* cubic YSc$_{3}$O$_{6}$ [Ia$\bar{3}$]: G0W0 with the Bethe-Salpeter equation (from r2SCAN) theoretical optical gap by G0W0 and the Bethe-Salpeter equation 5.67 eV, energy of the lowest direct exciton by G0W0 and the Bethe-Salpeter equation 5.73 eV, theoretical binding energy of the exciton that the optical gap counts 0.58 eV
* chalcopyrite silver indium telluride: G0W0 with the Wannier-Mott model (from r2SCAN) (remark: with the binding by the Wannier-Mott model) theoretical optical gap by G0W0 and the Bethe-Salpeter equation 0.95 eV, energy of the lowest direct exciton by G0W0 and the Bethe-Salpeter equation 0.95 eV [observed: band gap = 0.96 eV (chalcopyrite)]
* B1 strontium sulfide: G0W0 with the Bethe-Salpeter equation (from r2SCAN) (remark: estimated for the indirect exciton, with the direct one at 4.60 eV) theoretical optical gap by G0W0 and the Bethe-Salpeter equation 4.07 eV [observed: band gap = 4.3 eV (face-centred cubic)]
* monoclinic BaSrLuBiO$_{6}$ [Pc]: G0W0 with the Bethe-Salpeter equation (from r2SCAN) (remark: estimated for the indirect exciton, with the direct one at 3.51 eV) theoretical optical gap by G0W0 and the Bethe-Salpeter equation 3.22 eV
* monoclinic MoAs$_{2}$O$_{7}$ [P2$_{1}$/c]: G0W0 with the Bethe-Salpeter equation (from r2SCAN) (remark: estimated for the indirect exciton, with the direct one at 3.66 eV) theoretical optical gap by G0W0 and the Bethe-Salpeter equation 3.27 eV
* NaVO2F2 [P21]: G0W0 with the Bethe-Salpeter equation (from r2SCAN) (remark: estimated for the indirect exciton, with the direct one at 3.08 eV) theoretical optical gap by G0W0 and the Bethe-Salpeter equation 2.43 eV
* AlTaO4 [Pbcn]: G0W0 with the Bethe-Salpeter equation (from r2SCAN) (remark: estimated for the indirect exciton, with the direct one at 5.10 eV) theoretical optical gap by G0W0 and the Bethe-Salpeter equation 4.96 eV
* rhombohedral CaZrN$_{2}$ [R$\bar{3}$m]: G0W0 with the Wannier-Mott model (from r2SCAN) (remark: estimated for the indirect exciton, with the direct one at 2.15 eV, and with the binding by the Wannier-Mott model) theoretical optical gap by G0W0 and the Bethe-Salpeter equation 1.46 eV
* orthorhombic ThTa$_{2}$O$_{7}$ [Imma]: G0W0 with the Bethe-Salpeter equation (from r2SCAN) (remark: estimated for the indirect exciton, with the direct one at 4.78 eV) theoretical optical gap by G0W0 and the Bethe-Salpeter equation 4.41 eV
* orthorhombic Ba$_{5}$Nb$_{2}$O$_{10}$ [Cmc2$_{1}$]: G0W0 with the Bethe-Salpeter equation (from r2SCAN) theoretical optical gap by G0W0 and the Bethe-Salpeter equation 4.06 eV, energy of the lowest direct exciton by G0W0 and the Bethe-Salpeter equation 4.09 eV, theoretical binding energy of the exciton that the optical gap counts 0.60 eV
* orthorhombic indium monosulfide [Pnnm]: G0W0 with the Wannier-Mott model (from r2SCAN) (remark: estimated for the indirect exciton, with the direct one at 2.62 eV, and with the binding by the Wannier-Mott model) theoretical optical gap by G0W0 and the Bethe-Salpeter equation 2.30 eV [observed: band gap = 1.9 eV (single crystal, 300 K, optical measurements)]
* monoclinic Mg$_{2}$Ge$_{3}$O$_{8}$ [C2/m]: G0W0 with the Bethe-Salpeter equation (from r2SCAN) (remark: estimated for the indirect exciton, with the direct one at 6.16 eV) theoretical optical gap by G0W0 and the Bethe-Salpeter equation 5.87 eV